compound; symmetry; system; experimental value; theory; calculated direct gap Eg,dir [eV]
lead(II) telluride; P6_3/mmc; -; PbTe (rocksalt, Fm-3m): smallest direct gap 0.32 eV (300 K, direct); PBEsol0; 0.887
Ba2CaSeO6; Fm-3m; -; -; GW (G0W0@r²SCAN); 5.068
elpasolite Cs2LiLuCl6; -; -; -; optB88-vdW; 5.061
CsBaSb; P4/nmm; -; -; DFT-HSE06; 1.581
Zn3TeS2; I2_12_12_1; +1% (001) biaxial strain; -; DFT-HSE06; 1.979
rhombohedral potassium niobium oxide; R3m; ε = +1.5% along [1-100], all other strain components zero; -; DFT-HSE06; 4.718
ordered MgS0.5Te0.5; P3m1; -; -; GLLB-SC; 3.398
Mg2In2O5; R3m; -; -; DD-r²SCANH; 4.365
Ga2Si4O11; P-1; -; -; GW (G0W0@r²SCAN); 6.712
antimony(III) phosphate; Cmcm; -; -; DFT-HSE06; 5.193
NaIn2I3; Immm; biaxially strained by -4.5% in the (010) plane, cell otherwise fixed; -; PBE0+SOC; 2.679
ordered BeS0.5Se0.5; I-42d; P = 16 GPa; -; HISS; 3.807
TiSi3O8; P-4; on the lattice of GeSi3O8; -; DFT-r2SCAN; 5.131
SrSnHgO2Cl2; Cm; -; -; HSE12s; 3.608
tin(II) fluoride; C2/m; -; -; GW (G0W0@r²SCAN); 3.850
Mg2GeZnO4; Pmm2; at the lattice parameters of Mg2SnZnO4; -; QSGW; 4.235
N; C2/c; -1% uniaxial strain along [001]; N2 (Pa-3): optical gap 8.5 eV (film, 6 K, VUV absorption); revPBE0; 10.56
BaO; F-43m; -; BaO (NaCl type, Fm-3m): smallest direct gap 3.98 eV (single crystal, 2 K, direct gap at X point); BLYP; 3.312
ordered Mg0.75Zn0.25O; P-43m; P = 8 GPa; -; DFT-HSE06; 4.616
zinc silicon nitride; R-3m; -; -; DD-RSH-CAM; 5.014
potassium dichloroiodate(I); R-3m; -; -; DFT (LDA); 2.253
zinc(II) selenide; R3m; -; ZnSe (F-43m): band gap 2.7 eV (p-type); LC-ωPBE; 7.223
Cd2Sn3O8; C2/m; P = 3 GPa; -; DFT-HSE06; 3.061
Cs2CdSnBr6; Fm-3m; -; -; DFT-r2SCAN; 2.281